r²SCAN gives La5ScO9 in Cm an effective mass of electrons of 2.10 mₑ. MACE-MPA-0 (machine-learned potential) predicts that La3GdO6 in P3m1 has a cell volume per atom of 16.0 Å³/atom. HSE06@PBE predicts that Bi5SbSe4Te5 in Cm (+1.2% biaxial strain in the (001) plane) has a computed min. direct gap of 0.256 eV. GGA-PBE gives rock-salt BiSe a DOS within ~0.2 eV of EF of 0.750 states/eV per atom and an average vF of 9.448 10⁵ m/s. PET-OMAD-S (machine-learned potential) gives SrCa4S5 in R-3m a lowest zone-centre optic mode frequency (negative when imaginary) of 72.38 cm⁻¹. Measurements on FeAsS (P21/c) find a band gap of 0.78 eV. GW (G0W0 from PBE) predicts that FeAsS in P21/c has a computed min. direct gap of 0.942 eV. BLYP+D3(BJ) gives Ba2Si in Fm-3m a hole effective mass (harmonic mean over directions) of 0.466 mₑ, a G_VRH of 9.26 GPa, a VRH-averaged elastic modulus E of 24.74 GPa, a second-order elastic constant C11 of 54.57 GPa and a second-order elastic constant C12 of 10.34 GPa. SevenNet-0+D3(BJ) (machine-learned potential) gives LaYAlGaO6 in R3 a lowest zone-centre optic mode frequency (negative when imaginary) of 54.76 cm⁻¹. PW91 predicts that MgAg2 in Cmcm (at 8 GPa) has a DOS within ~0.2 eV of EF of 0.305 states/eV per atom. WC predicts that KCuH3 in I4/mcm (remark: doubtful: the cells may differ in a second way, such as a distortion that only some of them made, so their differences needn't come from the stated change; without LO-TO splitting) has a maximum zone-center phonon frequency (no LO-TO splitting) of 1520 cm⁻¹. PET-OMat-S (machine-learned potential) gives CaMnF2I2 in R-3m a cell volume per atom of 34.5 Å³/atom. GGA-PBEsol predicts that PdNiSi2 in Pmm2 has a cell volume per atom of 12.7 Å³/atom. When Be2C (Fm-3m) is measured, the Poisson's ratio is 0.1 (ceramic, 298 K, hot pressed, 92% dense, 90-96% pure). LDA gives antifluorite Be2C a ν_VRH of 0.086, a longitudinal sound velocity vl (polycrystalline) of 14.63 km/s, a polycrystalline shear wave velocity of 9.846 km/s and a θD from elastic constants of 1712 K. GGA-PBE gives PtNi3Ga4 in R3 a lattice constant a of 6.719 Å, a length of lattice vector c of 8.269 Å, a D_calc of 10.02 g/cc, an average nearest-neighbor distance ⟨dNN⟩ of 2.447 Å, a distance from nickel to the closest atom in its first coordination shell of 2.434 Å and a distance from Ni to its farthest first-shell neighbor of 2.934 Å. GGA-PBE predicts that Hg4Sn2S5Te in P3m1 (at 2 GPa) has a DOS within ~0.4 eV of EF of 0.253 states/eV per atom. r²SCAN predicts that Sc3AlN4 in Pm has a compression modulus of 168 GPa. GGA-PBEsol predicts that Si5Ge4Sn in R3m has a DOS within ~0.2 eV of EF of 0.098 states/eV per atom. SevenNet-l3i5 (machine-learned potential) predicts that LiAg2Ge in Fm-3m has a second-order elastic constant C11 of 68.04 GPa, a second-order elastic constant C12 of 70.14 GPa and a second-order elastic constant C44 of 30.29 GPa. r²SCAN gives In3Al2P5 in R3m an effective mass of electrons of 0.37 mₑ. When MnZn (Pm-3m) is measured, the volume is 14.47 Å³/atom (diffraction). GGA-PBEsol gives MnZn in Pm-3m a cell volume per atom of 12.7 Å³/atom. GGA-PBEsol predicts that ScTaO4 in Pmn2_1 has a θD from elastic constants of 307.0 K. EAM (force field) predicts that Ni3Cu5 in P2/m (-0.75% biaxial strain in the (010) plane) has a ΔE vs. the undeformed cell of 1.179 meV per atom and a ⟨σ∥⟩ (tension positive) of -2.190 GPa. GGA-PBE gives RbCuAlN2 in P-4m2 (+1% biaxial strain in the (001) plane) a cell volume per atom of 17.5 Å³/atom. SCAN predicts that RuCoSi4 in R-3m (at 20 GPa) has a DOS within ~0.2 eV of EF of 0.296 states/eV per atom.